When Ag5Te2Cl (P21/c) is measured, the volume is 22.66 Å³/atom (diffraction). At the r²SCAN level, Ag$_{5}$Te$_{2}$Cl [No. 12] shows a volume of 25.1 Å³/atom.
According to MEAM (force field), FeCo$_{2}$Ni [No. 119] has a volume of 11.3 Å³/atom.
At the GGA-PBEsol level, PbHg2Te3 [P-3m1] (at 1 GPa) shows a volume of 28.4 Å³/atom.
According to HSE06, AgAuCdSiSe$_{4}$ [No. 82] has a formation energy from the elements of -0.40 eV per atom.
According to rev-vdW-DF2, HfVPt2Se8 [P2/m] (spins ferromagnetic) has a density of states within about 0.4 eV of the Fermi energy of 0.427 states/eV per atom, a spin polarization P close to the Fermi level of 43.84 % and a largest single-site spin moment (m$_{max}$) of 1.296 μ_B.
According to HSE06, Mn$_{3}$N [No. 182] has a calculated bandgap energy of 0.00 eV.
According to SevenNet-l3i5 (machine-learned potential), CoIrSi [P63/mmc] has a formation energy from the elements of -0.37 eV per atom.
At the GGA-PBEsol level, ZnInGaSe3Te [P1] (P1 order with 67% unlike pairs) shows a formation energy from the elements of -0.51 eV per atom.
At the r²SCAN level, SbGaN$_{2}$ [No. 166] shows a volume of 12.4 Å³/atom.
At the HISS level, BaSrZrMnO6 [F-43m] (spins up-up-down) shows a magnetic moment per atom of 0.10 μB per atom.
At the GGA-PBEsol level, MnFeCoNi5 [Amm2] shows an aggregate shear-wave velocity V$_{S}$ of 3.533 km s⁻¹ and a Debye temperature (elastic) of 531.9 K.
At the HLE16 level, Cu4Zn2SiGeSe4Te4 [Amm2] shows a calculated bandgap energy of 0.20 eV.
According to vdW-DF-cx, BaCoBi$_{2}$ [No. 63] (spin-unpolarized) has a calculated bandgap energy of 0.00 eV.
According to r²SCAN, Co$_{3}$Pd$_{2}$ [No. 166] (spin-unpolarized) has a volume of 12.1 Å³/atom.
According to HSE06, Mg$_{2}$Cd$_{2}$TeSe$_{3}$ [No. 42] has a density of 4.529 g/cm3 and a mean NN distance of 2.629 angstrom.
In experiments on unstrained MnTe (α, NiAs type, P63/mmc), the density is 6.14 g/cm³ (from older lattice constants, X-ray lattice constants). In experiments on unstrained MnTe (α, zinc blende, F-43m), a = 6.338 Å (298 K). At the GGA-PBEsol level, zinc-blende MnTe ((111) in-plane biaxial strain of -1.5%) shows a cell parameter a of 6.211 angstrom, a density of 5.062 g/cm3, a mean NN distance of 2.689 angstrom, a distance from tellurium to the closest atom in its first coordination shell of 2.689 angstrom, a maximum distance from Te to its first-shell neighbors of 2.694 angstrom and an ε$_{⊥}$ (normal to the (111) plane) of 1.500 %.